Within LDA, rubidium hexafluorostannate (Fm3̄m, #225) (remark: doubtful: it includes the strain energy of another functional's geometry) is found to have a formation energy of -2.91 eV per atom. Ga4As3Sb (Pmm2) was studied in GFN1-xTB (tight binding), where its volume equals 25.3 Å³ per atom. Within PET-OMAD-S (machine-learned potential), half-Heusler MgAuSn (F-43m) (-1.2% uniaxial strain along [110]) is found to have an energy relative to the unstrained cell of 0.860 meV/atom and a uniaxial stress, positive in tension of -1.010 GPa. Within LDA, rhodium aluminide (P6₃/mmc, #194) is found to have a density of states within about 0.2 eV of the Fermi level of 0.598 states/eV per atom. Cu₄PdNiSn₂ (Pmm2, #25) (-3% (001) biaxial strain, out-of-plane dimension fixed) was studied in LDA, where its density of states within about 0.2 eV of the Fermi level equals 0.360 states/eV per atom. Within PBEsol, Ca2AlTaO6 (P4/mmm) is found to have a theoretical smallest direct gap of 2.215 eV. Within PBEsol, HfNb2TiO8 (Cmm2) (-3% uniaxial strain along [001]) is found to have an energy relative to the unstrained cell of 9.075 meV/atom and a uniaxial stress, positive in tension of -7.696 GPa. 2H-tin disulfide (P3̄m1, #164) (biaxially strained by -2.4% in the (0001) plane) was studied in LDA, where its energy relative to the unstrained cell equals 12.88 meV/atom and its mean in-plane stress, positive in tension equals -4.166 GPa. La₂AlGaSe₆ (P4/mmm, #123) was studied in PBEsol, where its density of states within about 0.2 eV of the Fermi level equals 0.259 states/eV per atom. Experimentally, unstrained CaS (Fm-3m) has a smallest direct gap of 5.34 eV. oldhamite (calcium sulfide) (+1.5% (001) biaxial strain, out-of-plane dimension fixed) was studied in r²SCAN, where its theoretical smallest direct gap equals 3.657 eV. Within GLLB-SC, a sheet of InCl3 is found to have a theoretical smallest direct gap of 6.781 eV. Within GW (G0W0 from PBE), ordered W₀.₅Mo₀.₅Te₂ (P6̄m2, #187) is found to have a theoretical smallest direct gap of 1.248 eV. Within MACE-MPA-0 (machine-learned potential), Ti2Zr2MoC5 (R3m) (+3% biaxial strain in the (0001) plane, other dimensions held) is found to have an energy relative to the unstrained cell of 35.92 meV/atom and a mean in-plane stress, positive in tension of 16.04 GPa. Within EAM (force field), AgAl (P6̄m2, #187) (remark: doubtful: it relaxed to a cell whose proportions differ from the given one's by over 8%) is found to have a lowest optical phonon at the zone centre (negative if imaginary) of 93.21 cm⁻¹. HfSnTe3S (Pm) (+3% shear strain between [010] and [100]) was studied in PBE+D3(BJ), where its theoretical band gap equals 0.00 eV. Pb3HfZrRuO9 (P3m1) was studied in PBEsol, where its density equals 9.329 g/cm³, its mean distance to the nearest neighbour equals 2.108 Å, its lattice constant a equals 5.731 Å, its lattice constant c equals 7.110 Å and its mean distance from the Ru site to its 6 nearest neighbours equals 1.973 Å. TlAlP₂ (R3m, #160) was studied in PBE+D4, where its volume equals 23.6 Å³ per atom. Measurements on CuAl0.5Ga0.5O2 (alloy, R-3m) find a band gap of 2.84 eV (optical absorption). Within LDA (VWN), Cu2GaAlO4 (P-3m1) is found to have a theoretical band gap of 1.40 eV. phenacite-type germanium nitride (biaxially strained by +0.5% in the (0001) plane) was studied in r²SCAN, where its theoretical band gap equals 2.49 eV. Within r²SCAN+rVV10, WCr3O12 (Pm) is found to have a theoretical band gap of 1.32 eV. CuZnTlSb₂ (Pmmm, #47) was studied in PBE, where its theoretical band gap equals 0.00 eV. InAlN2 (P3m1) was studied in revTPSS, where its volume equals 13.1 Å³ per atom. Within revPBE, CuGaC₂O₆ (R3̄, #148) is found to have a theoretical band gap of 0.68 eV. Cu₆GaSn (Pmm2, #25) (biaxially strained by -1.6% in the (001) plane) was studied in PBEsol (remark: doubtful: the k-mesh, or the interpolation on it, may be too coarse), where its density of states within about 0.2 eV of the Fermi level equals 0.275 states/eV per atom.